First-principles data

formula  space group  system  theory  V/N [Å³/atom]  lab value
Ta4VN5  P-6m2  -  r2SCAN meta-GGA  10.4  -
K4TiMn2As4  I-42m  -  r²SCAN+rVV10  26.9  -
CsBrF6  P6_3mc  -  DFT (PBE)  37.6  CsBrF6 (R-3): volume 17.48 Å³/atom (diffraction)
Na2LiTaO4  P2/c  -  DFT (PBE)  11.4  -
CrBeB4  F-43m  -  DFT (PBE)  6.6  -
CaSc2I6  P312  -  r²SCAN+rVV10  36.6  -
(SBr2)(POBr2Cl)  P21/m  -  r²SCAN+D4  31.0  -
MgAl3  Pm-3m  no spin  r2SCAN meta-GGA  17.3  -
CrNb2Se4  C2/m  -  DFT (PBE)  19.8  volume 19.17 Å³/atom (diffraction)
Nb2Se3S  P3m1  -  optB86b-vdW  21.5  -
LiAgMg2F6  Immm  -  r2SCAN meta-GGA  11.1  -
PdCl3  Immm  -  r²SCAN+rVV10  21.6  -
paramelaconite (Cu4O3)  -  -  r2SCAN meta-GGA  11.8  volume 12.09 Å³/atom (diffraction)
Cr3Mn5As8  C2/m  -  r2SCAN meta-GGA  17.3  -
Sr2TeI2  P-3m1  -  r²SCAN+rVV10  41.9  -
URhGe  Pnma  -  r2SCAN meta-GGA  19.0  -
HfNi2Be3  Cmmm  without spin polarization  r2SCAN meta-GGA  10.8  -
K4Mn7As6  P-4m2  -  r2SCAN meta-GGA  23.5  -
Sr2MnNbO6  I4/mmm  -  r2SCAN meta-GGA  12.5  -
Cs2GaH4I  P4/nbm  -  r2SCAN meta-GGA  26.8  -
Na2CrO4  Fd-3m  -  r²SCAN+U  12.3  Na2CrO4 (Cmcm): volume 13.84 Å³/atom (diffraction)
KLi6IrO6  R-3m  -  r2SCAN meta-GGA  9.8  -
Hg5O4F2  P-1  without spin polarization  r²SCAN+D4  16.2  -
LiFeO2  Pna2_1  -  r2SCAN meta-GGA  10.9  -
Li2CoFe3O8  P2/c  -  r2SCAN meta-GGA  9.8  -
Ac2CuTcO6  P-1  -  r2SCAN meta-GGA  13.2  -
LuVO3  R-3  -  r2SCAN meta-GGA  11.8  -
BaPb2F6  P-6  -  PBE0  16.4  -
BaGa2O4  P6_322  -  r2SCAN meta-GGA  15.9  -
Co2O2(SO4)·3H2O  Cc  -  r²SCAN+rVV10  8.2  -
Cu3Au-type TiIr3  -  -  DFT (PBE)  14.5  volume 14.36 Å³/atom (diffraction)
Ag2WS4  I-42m  -  r²SCANh  25.7  -